Computed values

## ordered Mg0.5Cd0.5GeP2 (I-4, tetragonal), carriers: electrons
HSE06 with spin-orbit coupling where it matters, over all directions results
m_e*: 0.35 m0

## MoPt2-type VNi2, (015) surface, no spin
r²SCAN+rVV10 results
surface energy γ: 3.34 J/m^2

## BaCaPb (Pnma, orthorhombic)
r²SCAN+rVV10 results
bulk elastic modulus: 29 GPa

## G-La2Si2O7 (P21/c)
a search for hops corrected in HSE06 (with a learned potential, which alone relaxed some or all structures) results
HSE06 migration barrier of interstitial Cu along the lowest-energy path: 0.157 eV

## Ta3Ge (I-4), interstitial N
r2SCAN results
lattice volume expansion due to a single nitrogen interstitial: 5.0 Å3
difference in total cell magnetic moment (with minus without one interstitial N atom): 0.00 μB

## Ge3Sb4O12 (I-43d, cubic)
r²SCAN+rVV10 results
net magnetization: 0.00 μB/atom

## NaHgAsO4 (Cmcm, orthorhombic)
r2SCAN results
modulus of rigidity: 30 GPa
tensile modulus: 79 GPa

## Si2BP (I-42d, tetragonal), (101) surface
the study of adsorption in HSE06 (starting from r²SCAN's structures) results
HSE06 adsorption energy of O: -2.05 eV

## Ca7TiSn4Se16 (C2/m, monoclinic)
HSEsol results
remark: the magnetic order is undecided
net magnetization: 0.00 μB/atom

## ZrNiIr (Imma, orthorhombic), (103) surface, no spin
r2SCAN results
work function: 4.16 eV

## BaTi2O5 (C2, monoclinic)
r2SCAN results
formation energy: -3.39 eV/atom

## InBF4 (Pnma, orthorhombic), (001) surface
r²SCAN+rVV10 results
surface energy γ: 0.16 J/m^2

## Heusler Ni2TaGa
r2SCAN results
modulus of rigidity: 52 GPa
tensile modulus: 144 GPa

## LaSbO4 (P21/c, monoclinic)
DD-RSH-CAM with spin-orbit coupling results
theoretical difference between the lowest direct and fundamental band gaps (E_dir − E_g) in DD-RSH-CAM: 0.00 eV

## LiCaGaN2 (P21/c, monoclinic)
r2SCAN results
ρ: 4.10 g/cm^3
decomposition energy ΔE_d (compound minus competing phases): -42 meV atom⁻¹
E_coh per atom: 4.08 eV/atom
experimental value: LiCaGaN2 (monoclinic): density = 4.042 g/cm³ (173 K, calculated from X-ray cell)

## Dy2Ir2Sn (C2/c, monoclinic), (010) surface
r2SCAN results
surface energy γ: 1.26 J/m^2

## BaCu2Sb2 (P4/nmm, tetragonal)
r2SCAN results
formation energy E_f of the most favorable swap defect between two different elements: 1.66 eV

## Pb8Zr5Ti3O24 (Pm)
DD-RSH-CAM with spin-orbit coupling results
theoretical energy band gap: 3.83 eV

## ordered TiGe0.5Si1.5 (Pmmn, orthorhombic), dilute Cr impurity
PBEsol results
enthalpy of solution of Cr: 0.44 eV
E_sol(Cr) at the solubility limit: 1.44 eV
ΔV per Cr atom: -4.0 Å3

## LuB12 (Fm-3m, cubic), (100) surface
r²SCAN+rVV10 results
surface energy γ: 2.96 J/m^2

## GdCoGa2 (Cmcm, orthorhombic)
r2SCAN results
formation energy: -0.47 eV/atom

## PdAl3 (P21/m, monoclinic), (10-1) surface
RPA, on RPBE's structures results
remark: relaxed again into space group Cmcm
hydrogen adsorption energy in the random phase approximation: 0.07 eV
adsorption energy of CO in the random phase approximation: -0.19 eV
RPA adsorption energy of H relative to that of CO: 0.27 eV

## SrGaSn (P63/mmc, hexagonal), (0001) surface
r²SCAN+rVV10 results
surface energy γ: 0.92 J/m^2

## Ca3Hf2O7 (Ccce, orthorhombic)
r2SCAN results
formation energy: -3.50 eV/atom

## AuScS2 (R-3m, rhombohedral)
r²SCAN+rVV10 results
remark: with spin-orbit coupling
decomposition energy ΔE_d (compound minus competing phases): 50 meV atom⁻¹

## Ba3Ga4O9 (R-3m)
r2SCAN results
formation energy: -2.35 eV/atom

## Hf2ZnAl3 (P63/mmc, hexagonal)
r2SCAN results
modulus of rigidity: 100 GPa
tensile modulus: 237 GPa

## half-Heusler ThNiSn
r²SCAN+rVV10 results
ρ: 9.74 g/cm^3
decomposition energy ΔE_d (compound minus competing phases): -93 meV atom⁻¹
E_coh per atom: 5.64 eV/atom

## Ca6SnO8 (Fm-3m, cubic)
HSE06 results
theoretical energy band gap: 4.92 eV

## TaGa (Pnma, orthorhombic)
r2SCAN results
cell volume per atom: 16.2 Å^3/atom

## HfGeS3 (Pnma, orthorhombic), gallium substitutional on hafnium (Ga_{Hf})
r²SCAN+rVV10, against HSE06's band edges results
depth ΔE of the deepest defect level from the closer of E_c and E_v: 0.39 eV
Ga acceptor level above the valence band maximum: 0.39 eV

## SiAs (P63/mmc, hexagonal)
HSE06 results
theoretical smallest valence-to-conduction band separation at the same k-point: 2.30 eV
bandgap calculated with spin–orbit coupling (SOC): 0.94 eV
experimental value: SiAs (C2/m): band gap = 1.45 eV (powder, diffuse reflectance)